With rev-vdW-DF2, we obtain for PbO (space group No. 129) a bulk modulus of 36 GPa. Experiment gives PbO (P4/nmm) a bulk modulus of 23.1 GPa (powder, high-pressure X-ray diffraction).
Calculations on Pd<sub>2</sub>InPb<sub>3</sub> (space group No. 42) with PET-OMAD-S (machine-learned potential) yield a bulk modulus of 74 GPa.
With HSE06+D3(BJ), we obtain for VS<sub>2</sub>H (space group No. 160) a bulk modulus of 74 GPa.
With r2SCAN meta-GGA, we obtain for TiMoAuAl<sub>5</sub> (space group No. 25) a bulk modulus of 139 GPa.
Calculations on C<sub>4</sub>H<sub>5</sub>N<sub>3</sub>Se<sub>5</sub> (space group No. 2) with r2SCAN+D3(BJ) yield a bulk modulus of 8 GPa.
With rVV10, we obtain for NbSn<sub>2</sub>Te<sub>3</sub>SSe<sub>2</sub> (space group No. 8) a bulk modulus of 21 GPa.
Calculations on Sb4N6S (space group Pnnm) with r2SCAN meta-GGA yield a bulk modulus of 38 GPa.
With r2SCAN+D3(BJ), we obtain for Ca<sub>2</sub>CoO<sub>3</sub>Br (space group No. 129) a bulk modulus of 61 GPa.